Simulation summary

SrGa2S4 (space group Cccm) | DD-RSH-CAM with spin-orbit coupling | calculated E_gap 4.7 eV [experimental value: SrGa2S4 (orthorhombic, Fddd): band gap = 4.4 eV]
Ru₃IrO₈ (ruthenium iridium oxide) (space group #71) | r2SCAN | calculated E_gap 0.0 eV
Na₂Ba₃(CN₂)₄ (space group #14) | r2SCAN+rVV10 | calculated E_gap 3.7 eV
BaAgBiSe3 (space group P21/m) | HSE06 | calculated E_gap 1.6 eV
LaPN₂ (space group #15) | HSE06 | calculated E_gap 1.9 eV
Suzuki phase Na₆MnCl₈ | HSE06 | calculated E_gap 5.4 eV
RaTe₃O₈ (space group #84) | r2SCAN+rVV10 | calculated E_gap 2.8 eV
half-Heusler TaRuSb | HSE06 | calculated E_gap 1.3 eV
Mn2Te3O8 (space group C2/c) | r2SCAN | calculated E_gap 2.2 eV
AlGeO₃ (space group #162), start: r²SCAN | GW (G0W0@r2SCAN) | calculated E_gap 6.2 eV
HoAu3Al7 (space group R-3c) | PBEsol (remark: 4f levels left out) | calculated E_gap 0.0 eV
SrGa₂Te₄ (strontium gallium telluride) (space group #66) | HSE06 | calculated E_gap 1.1 eV [experimental value: SrGa2Te4 (I4/mcm): band gap = 0.93 eV (powder, 295 K, diffuse reflectance)]
ScCoGe (scandium cobalt germanide) (space group #62) | PBEsol | calculated E_gap 0.0 eV
cuspidine-type Gd₄Ga₂O₉ | HSE06 | calculated E_gap 5.2 eV
CsCuZrS3 (space group Cmcm) | HSE06 | calculated E_gap 1.5 eV [experimental value: band gap = 1.42 eV (diffuse reflectance)]
Th₂Pd₂In intermetallic (space group #127) | r2SCAN | calculated E_gap 0.0 eV
YSbTe (space group #62) | r2SCANh | calculated E_gap 0.6 eV
Hg₂CdTe₃ (mercury cadmium telluride) (space group #9) | HSE06+D3 | calculated E_gap 0.6 eV
Zn₂InGaO₅ (zinc indium gallium oxide) (space group #194) | HSE06 | calculated E_gap 3.1 eV [experimental value: band gap = 3.16 eV (powder, diffuse reflectance)]
La₃YTi₄O₁₄ (lanthanum yttrium titanium oxide) (space group #166) | DD-r2SCANH with spin-orbit coupling | calculated E_gap 4.9 eV
Be2Ge2AsP3 (space group C2) | r2SCANh | calculated E_gap 1.5 eV
Mg₃Ge₉B₃₆C (space group #160) | r2SCAN | calculated E_gap 1.3 eV
Zn₃Al₂S₆ (zinc aluminum sulfide) (space group #146) | HSE06 | calculated E_gap 3.8 eV
Ge5Te6 (space group R-3m) | vdW-DF-cx | calculated E_gap 0.0 eV